Calculated properties

* (100)-oriented Mg3NiO4 surface in Pm-3m: r2SCAN+U γ_surf 1.12 J/m2
* ordered CuBSe1.5S0.5 in C2: AFQMC on the volume (with the RPA's size correction) AFQMC bulk modulus 102.9 GPa, AFQMC equilibrium volume 16.09 Å³ per atom, relative AFQMC correction to the equilibrium volume -0.3 %
* OZnZr3 in Cmcm: r2SCAN mass density 6.96 g/cc, E_coh 5.61 eV/atom, total density of states (TDOS) at E_F 0.625 per eV per atom
* (01-15)-oriented Al3IrZr2 surface in R-3m: r2SCAN γ_surf 2.06 J/m2
* H8NaNi4 in I-4m2: r2SCAN mass density 4.15 g/cc, energy above the convex hull of competing phases 120 meV atom⁻¹, E_coh 2.93 eV/atom, total density of states (TDOS) at E_F 0.20 per eV per atom
* CoO8V3 in Iba2: PBEsol+DMFT at 600 K, paramagnetic maximum root-mean-square z component of the instantaneous local moment in DMFT 2.87 μB, max. long-lived local moment m_z (DMFT, PM phase) 2.83 μB, PM-phase electronic gap within DMFT 1.24 eV
* CrNi4 in I4/m, compare: elements: LDA calculated LDA band gap 0.00 eV
* Na2PRb in Pmmn: AFQMC on cohesion (against r2SCAN+rVV10) change in cohesive energy on going from DFT to auxiliary-field QMC -0.08 eV/atom
* CaPbSe2 in P4/mmm: r2SCAN+rVV10 shear elastic modulus 31.3 GPa, Young's modulus 79 GPa
* Sr2BN2F in Pnma: HSE06 calculated smallest direct band-gap energy E_g,dir 3.78 eV
* ThMnSi2 in Cmcm: r2SCAN mass density 7.72 g/cc, energy above the convex hull of competing phases 5 meV atom⁻¹, E_coh 5.25 eV/atom, total density of states (TDOS) at E_F 0.60 per eV per atom
* γ-BH4Na: r2SCAN H2 release energy 0.95 eV per molecule, first-step weight loss due to H2 release 5.77 %
* N3ScTi2 in Immm: r2SCAN shear elastic modulus 190.2 GPa, Young's modulus 461 GPa
* PrAu2Al in Pnma: r2SCAN (remark: 4f moments left out) magnetic moment per atom 0.00 μB per atom
* FeTa2S6 in Cm: r2SCAN formation energy from the elements -0.94 eV/atom
* As2Co3O8 in P2_1/c: r2SCAN+U mass density 4.85 g/cc, energy above the convex hull of competing phases 6 meV atom⁻¹
* (110)-oriented BIr6Mg2 surface in Fm-3m: r2SCAN work function Φ 4.71 eV
* Na3Cu4S4 in Pbam: r2SCAN formation energy from the elements -0.76 eV/atom
* Si2(CN2)N2 in Aea2: r2SCAN+rVV10 magnetic moment per atom 0.00 μB per atom
* Cu2P2Zr in P-3m1: PBEsol magnetic moment per atom 0.00 μB per atom
* (10-10)-oriented HfMoP surface in P-62m: r2SCAN γ_surf 2.38 J/m2
* Sb2Ti in I4/mcm: r2SCAN compression modulus 94 GPa [observed: bulk modulus 91 GPa (CuAl2-type, resonant ultrasound spectroscopy)]
* MoO6V3 in R3: r2SCANh cell volume per atom 10.4 Å³ per atom
* B2 CoFe in Pm-3m: PBEsol shear elastic modulus 101 GPa, Young's modulus 262 GPa